thortveitite (Sc$_{2}$Si$_{2}$O$_{7}$), under biaxial strain of +1% in the (001) plane | GGA-PBE | electron band mass 2.09 m₀
trigonal ordered AlSe$_{0.75}$S$_{0.25}$ (space group P3m1) | DFT-LDA | E$_{form}$ -0.78 eV per atom
rhombohedral ZrSSe (space group R3m) | rev-vdW-DF2 | cell volume per atom 24.3 A^3/atom
Mn2P2O7 (space group C2/m), started as C2/m | DFT-LDA | total magnetic moment per atom 0.91 μB per atom
NaCl-type CsCl | PBE0@PBE | calculated E$_{g}$ 6.94 eV [experiment: CsCl (Pm-3m): band gap = 8.3 eV]
FeNi3B2 (space group Fmm2), +1% uniaxial strain along [010] | PET-OMat-S (machine-learned potential) (remark: not the ground state) | cell volume per atom 8.8 A^3/atom
orthorhombic Na$_{2}$LiAg$_{2}$F$_{5}$ (space group Imm2) | GGA-PBE | distance from fluorine to the furthest atom in its first coordination sphere 2.494 Å
monoclinic KAu$_{3}$S$_{2}$ (space group C2/m) | optB88-vdW (remark: doubtful: it includes the strain energy of another functional's geometry) | E$_{form}$ -0.37 eV per atom
MoVS$_{4}$, nanosheet, uniaxial strain of -0.8% in the sheet plane, transverse to the shortest primitive vector | GGA-PBEsol | lattice parameter along the a axis 3.143 Å | unit-cell parameter b 5.402 Å | ⟨d$_{NN}$⟩ 2.341 Å | thickness between the outermost atoms 3.067 Å | minimum distance from Mo to its nearest neighbors 2.373 Å | distance from molybdenum to the furthest atom in its first coordination sphere 2.384 Å
YSc3Ga3N7 (space group R3m) | r²SCAN | electron band mass 0.41 m₀
trigonal CdZnSSe (space group P3m1), under biaxial strain of -1% in the (0001) plane | PET-OMat-S (machine-learned potential) (remark: without LO-TO splitting) | highest Γ-point phonon frequency 262 cm^-1
tetragonal Mn$_{2}$B (space group I4/mcm) | DFT-LDA | density of states within about 0.2 eV of the Fermi energy 0.780 states/eV per atom
rhombohedral ZrNbCN (space group R3m), under biaxial strain of +2% in the (0001) plane | GGA-PBEsol (remark: doubtful) | strain energy 14.74 meV per atom
alpha-MnS (space group Fm$\bar{3}$m) | r²SCAN (remark: not the ground state) | density of states within about 0.2 eV of the Fermi energy 0.109 states/eV per atom | spin polarization P close to the Fermi level 26.62 % | maximum local spin moment 4.498 μB [experiment: ordered moment = 4.54 μB (powder, for Mn, 4.2 K, neutron diffraction)]
ordered Al0.5In0.5GaS3 (space group R3, No. 146), shear strain of +3.6% between the [0001] and [1-100] directions | GGA-PBEsol | calculated E$_{g}$ 0.93 eV
orthorhombic InAlPSb (space group Pmm2) | GGA-PBEsol | polycrystalline shear modulus in the Voigt-Reuss-Hill approximation 29.39 GPa | E$_{Hill}$ 75.73 GPa
tetragonal GaSb (space group P4/mmm) | GGA-PBEsol | cell volume per atom 22.9 A^3/atom
MoReS$_{4}$, nanosheet | PW91 | density of states within about 0.2 eV of the Fermi energy 0.558 states/eV per atom
NiAs-type CrSb (space group P63/mmc) | GGA-PBE | density of states within about 0.2 eV of the Fermi energy 0.556 states/eV per atom | ⟨v$_{F}$⟩ 4.672 10⁵ m/s | spin polarization P close to the Fermi level 31.09 % | maximum local spin moment 2.846 μB [experiment: ordered moment = 2.48 μB (single crystal, for Cr, 1.5 K, single-crystal neutron diffraction)]
orthorhombic WMoSTe$_{2}$Se (space group Pmn2$_{1}$) | PBE+D3(BJ) | lattice parameter along the a axis 3.348 Å | unit-cell parameter b 13.30 Å | cell length c 5.748 Å | calculated density 8.383 g cm⁻³ | ⟨d$_{NN}$⟩ 2.546 Å | minimum distance from Mo to its nearest neighbors 2.405 Å
monoclinic InGaScAlO$_{6}$ (space group Cm), at 7.5 GPa | GGA-PBE | calculated E$_{g}$ 2.90 eV
trigonal K$_{2}$Mn$_{2}$Ge$_{2}$O$_{7}$ (space group P$\bar{3}$1m) | r²SCAN | total magnetic moment per atom 0.00 μB per atom
hexagonal Ca$_{6}$MnN$_{5}$ (space group P6$_{3}$/mcm), non-spin-polarized | GGA-PBEsol | energy relative to the FM-initialized state 709.8 meV per Mn atom
orthorhombic SiO$_{2}$ (space group Cmcm), under biaxial strain of +1% in the (100) plane | Tersoff (force field) | strain energy 1.464 meV per atom | direction-averaged in-plane stress σ$_{ip}$ (positive for tension) 1.207 GPa
Ga7P4Sb3 (space group Cm), Cm order with 57% unlike pairs | HSE | calculated smallest valence-to-conduction band gap at the same k-point 1.118 eV
tetragonal RuCoSi$_{2}$ (space group P4/mmm) | GGA-PBEsol | incompressibility 256 GPa
infinite-layer CaCuO$_{2}$ | PBE+D4 | E$_{form}$ -1.81 eV per atom
trigonal WMoSe$_{3}$Te (space group P3m1) | HSE06@PBE | calculated E$_{g}$ 0.94 eV
triclinic SiPCl (space group P1), [001] axis strained uniaxially by +0.8% | GLLB-SC (remark: doubtful) | electron band mass 0.99 m₀
monoclinic ordered Sn$_{0.4}$Ge$_{0.6}$Te (space group C2/m), biaxially strained by +1.5% in the (001) plane, cell otherwise fixed | GGA-PBEsol | strain energy 4.880 meV per atom | direction-averaged in-plane stress σ$_{ip}$ (positive for tension) 1.893 GPa
Sn$_{3}$Se$_{4}$S$_{2}$, nanosheet, uniaxial strain of -2% in the sheet plane, transverse to the shortest primitive vector | GGA-PBEsol | E$_{vac}$ − E$_{CBM}$ 5.22 eV
cubic NiCu$_{2}$ (space group Fm$\bar{3}$m) | r²SCAN | incompressibility 135 GPa